α-Ti in P6₃/mmc by AM05 => directionally averaged bare plasma frequency 3.969 eV, intraband plasma frequency ωp (E ∥ ab) 3.946 eV, intraband plasma energy for polarisation parallel to the c axis 4.015 eV, direction-averaged ρλ 11.34 10⁻¹⁶ Ω m², basal-plane ρλ 12.27 10⁻¹⁶ Ω m², c-axis resistivity–mean free path product 9.843 10⁻¹⁶ Ω m² [experiment: plasma energy 2.52 eV (Drude fit by eye to infrared optical constants)]
InS, two-dimensional crystal, bilayer, one layer rotated by 180°, S directly above In by SevenNet-0+D3(BJ) (machine-learned potential) => interlayer binding energy of the bilayer 0.296 J/m^2